Calculated properties

Experiment gives PdP2 (C2/c) a band gap of 0.65 eV. Within HSE, PdP2 (C2/c) is found to have a calculated band-gap energy of 1.0 eV.

Within an optimally tuned hybrid with spin-orbit coupling, triclinic CsLiAs2O6 (P1, #1) is found to have a calculated band-gap energy of 7.0 eV.

Within r²SCAN, K7Sr2Ni (C2/m) is found to have a calculated band-gap energy of 0.0 eV.

Experimentally, NaBiO3 (R-3) has a band gap of 2.6 eV. Within HSE, orthorhombic sodium metabismuthate (Pnna, #52) is found to have a calculated band-gap energy of 2.0 eV.